1. rhombohedral Ca3LiO6Os [R-3c]: rVV10 local spin moment on Os 1.26 Bohr magnetons [experimental value: ordered moment = 2.2 μB (for Os, neutron powder diffraction)]
2. rutile O2Os: optB86b-vdW local spin moment on Os 0.00 Bohr magnetons
3. pyrochlore KO6Os2: rev-vdW-DF2 local spin moment on Os 0.00 Bohr magnetons
4. CsOs2O6 [Fd-3m]: r²SCAN local spin moment on Os 0.69 Bohr magnetons